Calculated properties

At the rev-vdW-DF2 level, PbGeH8 (Amm2) shows a heat of formation of 0.24 eV per atom.
According to LDA, WMoO6 (P4mm) (remark: doubtful: it includes the strain energy of another functional's geometry) has a heat of formation of -2.39 eV per atom.
At the AM05 level, a sheet of HfTiZr2Te8 shows a heat of formation of -0.80 eV per atom.
According to r²SCAN, AgSn3 (P-6m2) (remark: doubtful: it includes the strain energy of another functional's geometry) has a heat of formation of 0.21 eV per atom.
At the PBE+D3(BJ) level, TaGaF5 (Immm) shows a heat of formation of -2.18 eV per atom.
According to PET-OMAD-S (machine-learned potential), YAlBN3 (P3m1) has a heat of formation of -0.80 eV per atom.
According to PBE+D3(BJ), GeSSe (C2/m) has a heat of formation of -0.26 eV per atom.
According to PET-OMat-S+D3(BJ) (machine-learned potential), a sheet of In2SeS has a heat of formation of -0.47 eV per atom.
At the SevenNet-l3i5 (machine-learned potential) level, Pb2ZrHfO6 (I4mm) shows a heat of formation of -2.50 eV per atom.
At the PBE level, CuFeZr2O6 (R3) shows a heat of formation of -2.24 eV per atom.
As measured, BP (F-43m) has a formation enthalpy of -115 kJ/mol (give or take 0.024, from β-rhombohedral boron and white phosphorus, at 298 K, by fluorine combustion calorimetry). At the PBEsol level, wurtzite boron monophosphide shows a heat of formation of -0.43 eV per atom.
According to PBEsol, WMoRu2Co4 (Amm2) has a heat of formation of -0.10 eV per atom.
According to MS2, Y2In3AlN6 (Amm2) (remark: doubtful: it includes the strain energy of another functional's geometry) has a heat of formation of -0.61 eV per atom.
At the r²SCAN level, Pt4In5Ga3 (P-43m) shows a heat of formation of -0.57 eV per atom.
At the PET-OMat-S (machine-learned potential) level, Pd2In3Al (Cmmm) shows a heat of formation of -0.41 eV per atom.
According to PBE+D3(BJ), SnTe2 (tin ditelluride) (P63mc) has a heat of formation of -0.14 eV per atom.
At the PBEsol level, Cu2Hg2N (P4/mmm) (remark: doubtful: it relaxed to a cell whose proportions differ from the given one's by over 8%) shows a heat of formation of 0.37 eV per atom.
At the r²SCAN level, a 2D slab of MoReSe4 (remark: doubtful: it includes the strain energy of another functional's geometry) shows a heat of formation of -0.45 eV per atom.
At the PBEsol level, Sn2GeSeTe2 (P21/m) (remark: doubtful: it includes the strain energy of another functional's geometry) shows a heat of formation of -0.24 eV per atom.
At the PET-OMat-S (machine-learned potential) level, Sn4SSe7 (P3m1) (remark: doubtful: it includes the strain energy of another functional's geometry) shows a heat of formation of -0.10 eV per atom.
At the PBE level, MgCdZnTe3 (P3m1) shows a heat of formation of -0.58 eV per atom.
At the LDA level, NbMo2CrN4 (P-3m1) shows a heat of formation of -1.01 eV per atom.
As measured, In2O3 (Ia-3) has a formation enthalpy of -925.27 kJ/mol (298 K). According to SCAN, bixbyite diindium trioxide (Ia-3) (remark: doubtful: it includes the strain energy of another functional's geometry) has a heat of formation of -1.87 eV per atom.
At the PET-OMAD-S (machine-learned potential) level, InYAl2N4 (Cm) shows a heat of formation of -0.97 eV per atom.
At the r²SCAN level, Hf2SnO6 (Immm) (remark: doubtful: it includes the strain energy of another functional's geometry) shows a heat of formation of -3.10 eV per atom.
At the PBEsol level, Mg2CdZnO4 (Pm) shows a heat of formation of -1.96 eV per atom.
According to SevenNet-l3i5 (machine-learned potential), ZnAl2Se2Te2 (C2) has a heat of formation of -0.65 eV per atom.
According to MACE-MPA-0 (machine-learned potential), W3Mn3Pt2 (P-6m2) has a heat of formation of -0.06 eV per atom.
At the LDA level, CaPTe3 (R-3) (remark: doubtful: it includes the strain energy of another functional's geometry) shows a heat of formation of -0.57 eV per atom.
At the PET-MAD-S 1.6 (machine-learned potential) level, ScY2Zn8In (Pmm2) shows a heat of formation of -0.39 eV per atom.
According to PET-OMat-S (machine-learned potential), EuPtGe3 (I4mm) has a heat of formation of -0.66 eV per atom.
According to SevenNet-l3i5 (machine-learned potential), Sr2AlBiO6 (P4/mmm) has a heat of formation of -2.16 eV per atom.